According to r2SCAN+U, MnZrO3 (R-3, no. 148) (elements: metals) has an energy cost of the most favourable interchange of two atoms of different species of 0.40 eV.

According to r2SCAN+rVV10, Mg3Rh2Cu (Cmmm, no. 65) has an E_f of -0.38 eV atom⁻¹.

At the r²SCAN level, TiRhSi (Pnma) shows a highest magnetic moment on any atom of 0.05 μB, a magnetization of 0.02 T and a spin polarization ratio at the Fermi energy (absolute value) of 0.00 %.

At the r²SCAN level, the (311) surface of GeV4Te8 (F-43m) shows a γ_surf of 0.37 J/m².

At the HSE06, as a correction to r2SCAN+rVV10 level, the (110) surface of rutile SnO2 (P42/mnm) shows an IP (HSE06) of 9.21 eV and an E_vac − E_CBM (HSE06, most stable face) of 6.31 eV. Measurements on SnO2 (P42/mnm) find an electron affinity of 4.45 eV. Measurements on SnO2 (rutile, P42/mnm) find an ionisation energy of 8.5 eV.

At the r²SCAN level, sulvanite Cu3VS4 (P-43m) shows a density of 3.95 g/cc, an energy relative to competing phases of -121 meV atom⁻¹ and an E_coh of 4.23 eV atom⁻¹. As measured, it has a density of 4 g/cm³ (sulvanite, specific gravity, natural mineral).

According to r²SCAN, Pt2Al (Pnma, no. 62) has a net magnetic moment μ of 0.00 μB/atom.

According to HSE06, Y2CSe (R-3m) has a cell volume per atom of 20.1 Å³ per atom.